Computed values

crystal & symmetry & system & lab value & method & remark & result \\
\hline
Cd$_{3}$SSe$_{2}$ & I$\bar{4}$m2 & - & - & Stillinger-Weber (force field) & - & elastic constant C44 38.97 GPa; Poisson's ratio (Hill average) 0.246; longitudinal speed of sound in a polycrystal 4.313 km/s; transverse speed of sound in a polycrystal 2.504 km/s; elastic Debye temperature 276.7 K \\
t-ZrO$_{2}$ & - & pressure: 7.5 GPa & ZrO2 (P42/nmc) at ambient pressure: volume 11.16 Å³/atom (diffraction) & DFT-PBEsol & - & volume 11 Å³/atom \\
Ga$_{5}$AlN$_{6}$ & P3m1 & +1.6% biaxial strain parallel to (0001) & - & DFT-PBEsol & - & calculated smallest direct gap 2.008 eV \\
Rh & - & - & volume 13.75 Å³/atom (diffraction) & DFT-PBEsol & - & volume 14 Å³/atom \\
SiWO$_{5}$ & Pm & +1% biaxial strain parallel to (001) & - & rev-vdW-DF2 & doubtful & mean electron effective mass 2.31 m_e \\
ordered W$_{0.5}$Mo$_{0.5}$S$_{0.5}$Se$_{1.5}$ & Cm & - & - & GFN1-xTB (tight binding) & without LO-TO splitting & highest zone-center phonon frequency 381 cm-1 \\
Zn$_{3}$As$_{2}$ & P4$_{2}$/nmc & - & volume 20.33 Å³/atom (diffraction) & DFT-r2SCAN & - & volume 20 Å³/atom \\
Li2MnF5 & C2/c & +2% uniaxial strain along [010], other dimensions held & - & DFT-PBEsol & not the ground state & largest spin moment on one atom 3.157 μB; energy relative to the unstrained cell 1.338 meV/atom; uniaxial stress, positive in tension 2.022 GPa \\
jadeite (NaAlSi$_{2}$O$_{6}$) & C2/c & +1.5% biaxial strain parallel to (001) & - & HSE06@PBE & - & calculated smallest direct gap 7.235 eV \\
GeC & P6$_{3}$mc & same cell size and shape as SiC & - & DFT-PBEsol & - & lowest optical phonon at the zone centre (negative if imaginary) 117.7 cm⁻¹; mean electronic relative permittivity 7.327; long-wavelength refractive index (mean over directions) 2.707; birefringence (extraordinary less ordinary index) 0.040 \\
Cd$_{3}$BeSe$_{2}$Te$_{2}$ & P3m1 & - & - & SevenNet-l3i5+D3(BJ) (machine-learned potential) & - & formation energy -0.4 eV/atom \\
Fe$_{6}$TeSe$_{5}$ & R3 & pressure: 8 GPa & - & DFT-PBE & doubtful & density of states within about 0.4 eV of the Fermi level 0.791 states/eV per atom \\
ordered Ba$_{0.5}$Ca$_{0.5}$Mo$_{0.5}$W$_{0.5}$O$_{4}$ & I$\bar{4}$ & - & - & DFT-PBE & - & mean electron effective mass 2.32 m_e \\
In$_{4}$GaB$_{3}$N$_{8}$ & P3m1 & - & - & HSE06@PBE & - & calculated smallest direct gap 1.128 eV \\
InGa3PAs3 & Pmm2 & +3% uniaxial strain along [010] & - & PET-OMAD-S (machine-learned potential) & - & volume 24 Å³/atom \\
ordered Sn$_{0.5}$Si$_{0.5}$O$_{2}$ & P$\bar{4}$2$_{1}$m & -0.75% biaxial strain parallel to (001) & - & PBE+D3 & - & calculated band gap 1.6 eV \\